First-principles data

According to GGA-PBE, In4AlGa3O12 (space group R3) (remark: doubtful: the cell and its end members may not have kept one structure) has a ΔE$_{mix}$ vs. R32 InAlO$_3$ and R32 InGaO$_3$ of 0.743 meV per atom.
At the PET-OMat-S (machine-learned potential) level, a substitutional silicon impurity at the phosphorus site (Si$_{P}$) (next to 4 Ga) in Ga$_3$AlP$_4$ (space group No. 115) (1 in every 16 substituted) shows an energy of substitution of 1.57 eV.
According to DFT-LDA, a two-dimensional crystal of 3R-molybdenum diselenide (N = 5 layers) has a harmonic average of the effective mass of holes over crystal directions of 0.880 mₑ.
At the GGA-PBE level, the neutral oxygen vacancy (V$_{O}$) (site 2 of 3) in TaNb$_3$O$_8$ (space group No. 65) (vs. pure elements, 24 atoms/cell) (remark: doubtful: it includes the strain energy of another functional's geometry) shows an E$_f$ of 5.50 eV.
At the r²SCAN level, a (11$\bar{2}$0) slab of CoNiGeSi$_3$ (space group No. 160) (film 5.7 angstroms in thickness) shows a mean density of states in a window of roughly ±0.2 eV centred on E$_F$ of 0.537 states/eV per atom.
At the GGA-PBE level, a neutral Ga-on-Al antisite (site 3 of 3) in Ga5Al3As8 (space group P3m1) (48-atom cell) shows a mean outward relaxation of the nearest neighbours around the defect of 0.013 angstrom and a maximum atomic displacement in the host lattice of 0.019 angstrom.
According to GGA-PBE, a substitutional lithium impurity at the sodium site (Li$_{Na}$) in NaCaHSiO$_4$ (space group No. 4) (1 in every 4 substituted) has a calculated largest spacing between adjacent energy levels near the Fermi level of 4.820 eV and a calculated energy separation between the highest filled and lowest empty states of 4.820 eV.
According to GGA-PBEsol, the (10-11) surface of Y2TeO6 (space group R-3) (4.9 Å film) has an IP of 5.80 eV.
At the PET-OMat-S (machine-learned potential) level, Pt$_2$Co$_2$Ga$_3$Al$_3$ (space group No. 6) shows an incompressibility of 134 GPa.
According to GGA-PBE, a substitutional cadmium impurity at the aluminum site (Cd$_{Al}$) in Ga$_2$AlBAs$_4$ (space group No. 156) (1 in every 9 substituted) has a calculated energy separation between the highest filled and lowest empty states of 0.000 eV.
At the LAK level, SrMgHfTiO$_6$ (space group No. 47) (remark: doubtful: it includes the strain energy of another functional's geometry) shows a ΔE$_{mix}$ vs. P4/mmm Sr$_2$HfTiO$_6$ and P4/mmm Mg$_2$HfTiO$_6$ of 2.965 meV per atom.
At the r²SCAN level, a two-dimensional crystal of NbMoS$_4$ (space group No. 8) (N = 2 layers) shows an E$_{vac}$ − E$_F$ of 6.21 eV.
At the GGA-PBEsol level, the neutral magnesium vacancy (V$_{Mg}$) in C15b Laves phase MgCu$_4$Sn (supercell of 24 atoms) shows a mean outward relaxation of the nearest neighbours around the defect of -0.030 angstrom and a maximum atomic displacement in the host lattice of 0.179 angstrom.
At the MS2 level, a neutral silicon-on-germanium antisite (Si$_{Ge}$) (site 1 of 2) in Si$_2$CGe (space group No. 156) (supercell of 32 atoms) shows a mean density of states in a window of roughly ±0.4 eV centred on E$_F$ of 0.138 states/eV per atom.
According to GGA-PBEsol, a thin (0001)-oriented layer of nickel (Ni) (≈12 Å thick, Ni → Co substitution at the outermost Ni sites) has an E$_{vac}$ − E$_F$ of 5.28 eV.
At the GGA-PBEsol level, HfNb$_2$CN$_2$ (space group No. 164) shows an enthalpy of formation of -1.30 eV per atom.
At the PBE+D3 level, a two-dimensional crystal of Sn$_2$S$_3$Se (space group No. 8) (layer count 1) shows a calculated E$_{gap}$ of 1.16 eV.
According to GGA-PBE, Li$_3$Ga$_2$AlO$_6$ (space group No. 12) (remark: doubtful) has a harmonic average of the effective mass of holes over crystal directions of 1.159 mₑ.
According to HSE06@PBE, zinc telluride (ZnTe) (space group No. 216) has a calculated largest spacing between adjacent energy levels near the Fermi level of 1.895 eV and a calculated energy separation between the highest filled and lowest empty states of 1.895 eV. Measurements on it find a band gap of 2.39 eV (2 K).
According to PW91, the (010) surface of In2Ga (space group Fmmm) (9.5 Å film) has a calculated E$_{gap}$ of 0.00 eV.
At the GGA-PBE level, Al$_3$Ga$_3$As$_4$Sb$_2$ (space group No. 8) shows an electron band mass of 0.05 mₑ.
At the GGA-PBEsol level, Ti$_4$MoWNi$_2$Si$_8$ (space group No. 8) shows a V/N of 13.9 Å3/atom.
According to PBE+D3(BJ), a substitutional iodine impurity at the sulfur site (I$_{S}$) (next to 3 Mo) in W$_3$MoS$_2$Se$_6$ (space group No. 156) (1 in every 6 substituted) (remark: doubtful) has a calculated largest spacing between adjacent energy levels near the Fermi level of 0.496 eV.
According to DFT-LDA, the neutral hafnium vacancy (V$_{Hf}$) in HfZrSSe$_3$ (space group No. 156) (supercell of 24 atoms) (remark: doubtful) has a net spin magnetization integrated over the cell of 0.015 Bohr magnetons and a largest on-site spin moment of 0.001 Bohr magnetons.
According to HSE, a (11$\bar{2}$0) slab of In$_2$PAs (space group No. 160) (film 8.6 angstroms in thickness) has a calculated E$_{gap}$ of 1.63 eV.
According to GGA-PBE, a (001) slab of Cd$_2$P$_3$Cl (space group No. 15) (film 11.3 angstroms in thickness) has an electron affinity of 4.94 eV.
According to GGA-PBEsol, a (010) slab of Pd$_4$Co$_2$Si$_3$ (space group No. 38) (film 15.5 angstroms in thickness) has a surface energy γ of 2.25 J/m^2.
At the HSE06@PBE level, a (110) slab of magnesium oxide (MgO) (space group No. 225) (film 11.9 angstroms in thickness) shows a calculated lowest direct band-gap energy E$_{dir}$ of 3.716 eV. Measurements on bulk MgO (Fm-3m) find a band gap of 7.8 eV.
According to MS2, AuBr (space group P42/ncm) (remark: doubtful) has a harmonic average of the effective mass of holes over crystal directions of 0.544 mₑ.
At the GGA-PBE level, InAlO$_3$ (space group No. 12) (remark: doubtful: it includes the strain energy of another functional's geometry) shows an enthalpy of formation of -2.13 eV per atom.
According to GGA-PBE, a (110) slab of Fe$_2$CoNi (space group No. 47) (film 8.2 angstroms in thickness) has a surface energy γ of 2.12 J/m^2.
At the GGA-PBE level, a (11$\bar{2}$0) slab of silicon carbide (SiC) (space group No. 156) (film 6.2 angstroms in thickness) (remark: doubtful: it includes the strain energy of another functional's geometry) shows a surface energy γ of 2.52 J/m^2. In the lab, SiC (phase not stated) shows a mean surface energy of 2.8 J/m² (ceramic).